* F3RbZn (Pm-3m, #221): PET-OMat-S (machine-learned potential) mean atomic volume 15 Å^3/atom [experiment: F3RbZn (P63/mmc): volume = 14.50 Å³/atom (diffraction)]
* Cr3Si-type Mo3Pt: WC (remark: doubtful: the average over energy may be far from the value at the Fermi level itself, and can even change the other way) density of states within about 0.2 eV of the Fermi energy 1.065 states/eV per atom
* Ti2Ta2Ru5Al (Amm2): GGA-PBEsol (remark: doubtful) density of states within about 0.2 eV of the Fermi energy 0.344 states/eV per atom
* S3Sb4Te3 (R3m, #160): MACE-MPA-0+D3(BJ) (machine-learned potential) enthalpy of formation -0.2 eV atom⁻¹
* zinc-blende GeC (F-43m): r2SCAN+rVV10 (remark: without LO-TO splitting) ω_max(Γ) 676 cm⁻¹
* As2CoNa2Ni (P-4m2, #115), -2.25% biaxial strain in the (110) plane: PET-OMat-S (machine-learned potential) mean atomic volume 18 Å^3/atom
* Ag3Hg2Zr3 (Pmm2, #25), at 8 GPa: r2SCAN meta-GGA mean atomic volume 19 Å^3/atom
* FeMnPt6 (Fm-3m, #225): PET-OMat-S (machine-learned potential) (remark: not the ground state) arithmetic mean of the Voigt and Reuss shear moduli 76.26 GPa, E_VRH 203.4 GPa, elastic stiffness c11 271.4 GPa, elastic stiffness c12 170.6 GPa, elastic stiffness c44 100.7 GPa